When K₄AuH₃ (#69) is calculated with DFT (PBEsol), the V/N is 25.6 Å^3/atom.

When Ti5Se4 (I4/m) is calculated with r2SCAN meta-GGA, the V/N is 18.2 Å^3/atom.

When CaAl₂SiO₆ (#9) is calculated with rigid-ion Morse (force field), the V/N is 10.4 Å^3/atom.

We ran DFT-LDA on lead diselenide (#60) and found that its V/N is 29.8 Å^3/atom.

We ran DFT (PBEsol) on MnCo₂B₄ (#71) (↑↑ spin arrangement) and found that its V/N is 7.5 Å^3/atom.

When Au2HgSiSeTe3 (P1) is calculated with PET-OMAD-S (machine-learned potential), the V/N is 29.0 Å^3/atom.

We ran revTPSS on SiO2 (Pnma) and found that its V/N is 12.1 Å^3/atom. When SiO2 (P3221) is measured, the volume is 12.56 Å³/atom (diffraction).

We ran r2SCAN meta-GGA on cubic Ba2BiTaO6 (Fm-3m) and found that its V/N is 16.0 Å^3/atom.

We ran optB86b-vdW on KNaAl₂Ge₂ (#99) (under an applied pressure of 4 GPa) and found that its V/N is 21.4 Å^3/atom.

When carbon disulfide (#33) (under an applied pressure of 1.5 GPa) is calculated with HSE06+D3(BJ), the V/N is 22.5 Å^3/atom.

We ran DFT (PBEsol) on InAlS₃ (#161) (+1% (0001) biaxial strain) and found that its V/N is 19.5 Å^3/atom.

We ran PET-OMat-S (machine-learned potential) on V₂GaS₄ (#141) (under uniaxial strain of +1% in the [110] direction) and found that its V/N is 18.6 Å^3/atom.